As measured, unstrained GeO2 (P42/mnm) has a volume of 9.20 Å³/atom (diffraction). Within SevenNet-l3i5 (machine-learned potential), rutile GeO2 in P42/mnm (-0.8% uniaxial strain along [001]) is found to have a mean atomic volume of 9.7 Å³ per atom.

FeCu2SiSe4 in Fmm2 was studied in OFR2 (remark: doubtful: it includes the strain energy of another functional's geometry), where its enthalpy of formation equals -0.29 eV/atom.

ZrGe in F-43m was studied in SCAN, where its enthalpy of formation equals 0.19 eV/atom.

Th2NAsO in P3m1 (+1.5% isotropic strain within the (0001) plane) was studied in r²SCAN, where its computed direct gap E_g,dir equals 1.502 eV.

Sn2Mn2Y in I4/mmm was studied in BEEF-vdW (remark: not the ground state), where its mean atomic volume equals 22.2 Å³ per atom.

Within HSE06, InPt2Mg in I4/mmm (-3% isotropic strain within the (001) plane) (remark: without LO-TO splitting) is found to have a top zone-centre optical mode of 309 cm^-1.

SnGaNi in F-43m was studied in LDA, where its bulk elastic modulus equals 117 GPa.

Within PBEsol, Er3Sb2Te in P-3m1 (keeping the Y3Sb2Te lattice) is found to have an average DOS within approximately ±0.2 eV of the Fermi level of 3.655 states/eV per atom, a spin polarization near the Fermi level of -95.77 % and a maximum spin magnetic moment on a single atom of 2.612 Bohr magnetons.

Within PET-OMAD-S (machine-learned potential), inverse perovskite InLa3O (remark: without LO-TO splitting) is found to have a top zone-centre optical mode of 291 cm^-1.

Within vdW-DF2, Ni4Co4AsP3 in I4mm is found to have an enthalpy of formation of -0.25 eV/atom.

When unstrained CuLaO2 (R-3m) is measured, the volume is 18.10 Å³/atom (diffraction). delafossite CuLaO2 (-2.4% isotropic strain within the (0001) plane) was studied in rev-vdW-DF2, where its mean atomic volume equals 17.9 Å³ per atom.

ScAsS3Se in P1 (keeping the GaAsS3Se lattice) was studied in r²SCAN, where its average nearest-neighbor distance equals 2.247 Å and its ⟨d_NN⟩ (Sc site, 4-fold coordination) equals 2.498 Å.

TiMgN2 in Pmmn was studied in r²SCAN (remark: doubtful), where its CBM effective mass equals 0.43 m0.

Within PBE0, WInAlO6 in P312 is found to have a computed band-gap energy of 4.43 eV.

Within r²SCAN+D3(BJ), chalcopyrite SnCdAs2 (+3% strain along [110], no Poisson relaxation) is found to have an energy difference ΔE with respect to the unstrained lattice of 7.266 meV/atom and a uniaxial tensile stress (negative in compression) of 2.725 GPa.

Within PET-OMAD-S (machine-learned potential), Hg6ZnTe7 in R3m is found to have a mean atomic volume of 33.7 Å³ per atom.

La2H2ClI3 in P3m1 (keeping the Y2H2ClI3 lattice) was studied in HSE06+D3 (remark: without LO-TO splitting), where its top zone-centre optical mode equals 1218 cm^-1.

Al3SeS in P2/m was studied in PBEsol, where its Θ_D (elastic) equals 372.2 K.

SnCd4Se4Te in R3m was studied in rVV10, where its average DOS within approximately ±0.2 eV of the Fermi level equals 0.145 states/eV per atom.

Measurements on unstrained AlAgS2 (P3m1) find a volume of 18.14 Å³/atom (diffraction). Within PBEsol, AlAgS2 in R-3m (under uniaxial strain of -3.6% in the [1-100] direction) is found to have a mean atomic volume of 18.8 Å³ per atom.

As measured, unstrained Ta (Im-3m) has a band gap of 0 eV (a metal, no gap). bcc Ta (under uniaxial strain of +1% in the [001] direction) was studied in LDA, where its computed band-gap energy equals 0.00 eV.

Within LDA, Mg2C3 in C2/m (-1.5% biaxial strain in the (100) plane) (remark: without LO-TO splitting) is found to have a top zone-centre optical mode of 1755 cm^-1.

Within SCAN+rVV10, CsRbK2ZnAs2 in R3m is found to have a CBM effective mass of 0.27 m0.

Al3RhRu2 in Cmmm (keeping the Ru2NiAl3 lattice) was studied in HSE06 (remark: without LO-TO splitting), where its top zone-centre optical mode equals 373 cm^-1.